Simulation summary

At the r2SCAN meta-GGA level, cubic PdInPb (F-43m) shows a volume of 23.7 Å³/atom.
According to r2SCAN meta-GGA, cubic rubidium hexaboride (Pm-3m) has a volume of 11.1 Å³/atom.
According to r2SCAN meta-GGA, hexagonal LuHSe (P63/mmc) has a volume of 15.7 Å³/atom.
According to r2SCAN meta-GGA, hexagonal beryllium (P6/mmm) has a volume of 8.1 Å³/atom. When Be (P63/mmc) is measured, the volume is 8.11 Å³/atom (diffraction).
According to r2SCAN meta-GGA, Zr2CoCu (Fm-3m) has a volume of 17.0 Å³/atom.
According to rev-vdW-DF2, BiSI (P4/nmm) has a volume of 33.0 Å³/atom. Experimentally, BiSI (Pnma) has a volume of 29.62 Å³/atom (diffraction).
At the r²SCAN+rVV10 level, foordite tin niobate shows a volume of 12.8 Å³/atom. In the lab, it shows a volume of 12.87 Å³/atom (diffraction).
At the r²SCAN+rVV10 level, NaSbF6 (R-3) shows a volume of 14.0 Å³/atom. As measured, NaSbF6 (Fm-3m) has a volume of 17.13 Å³/atom (diffraction).
At the r2SCAN meta-GGA level, tetragonal BaAgO2 (P4/mmm) shows a volume of 16.7 Å³/atom.
According to r²SCAN+rVV10, SrHgGeSe4 (Ama2) has a volume of 27.8 Å³/atom. Measurements on SrHgGeSe4 (Ama2) find a volume of 27.61 Å³/atom (293 K, diffraction).
At the GGA-PBEsol level, cubic MgIrSn (F-43m) shows a volume of 20.1 Å³/atom.
According to r²SCAN+D4, β-tellurium monoiodide has a volume of 39.7 Å³/atom. When it is measured, the volume is 37.97 Å³/atom (diffraction).
At the GGA-PBE level, hexagonal UMoB4 (P6/mmm) shows a volume of 9.9 Å³/atom.
According to optB86b-vdW, trigonal zirconium monochloride (P-3m1) has a volume of 21.9 Å³/atom. In experiments on ZrCl (R-3m), the volume is 22.37 Å³/atom (diffraction).
At the r2SCAN meta-GGA level, Zr3NbN4 (Pm-3m) shows a volume of 11.7 Å³/atom.
At the r²SCAN+rVV10 level, LiBe2O2 (R-3m) shows a volume of 8.0 Å³/atom.
According to r2SCAN meta-GGA, hexagonal BaAlGe (P63/mmc) has a volume of 28.4 Å³/atom.
According to r²SCAN+rVV10, rhombohedral BaMgTe2 (R-3m) has a volume of 33.9 Å³/atom.
According to r2SCAN meta-GGA, rhombohedral TiWC2 (R-3m) has a volume of 10.2 Å³/atom.
According to r2SCAN meta-GGA, rhombohedral Al4Si2C5 (R-3m) has a volume of 11.0 Å³/atom.
At the r2SCAN meta-GGA level, cubic NaBa2IO6 (Fm-3m) shows a volume of 14.5 Å³/atom.
At the r2SCAN meta-GGA level, tetragonal CaPd2Bi2 (P4/nmm) shows a volume of 24.9 Å³/atom.
According to r²SCAN+rVV10, hexagonal thorium trichloride (P63/m) (no spin) has a volume of 25.8 Å³/atom.
According to r²SCAN+rVV10, triclinic Hg4BClF3 (P1) has a volume of 20.9 Å³/atom.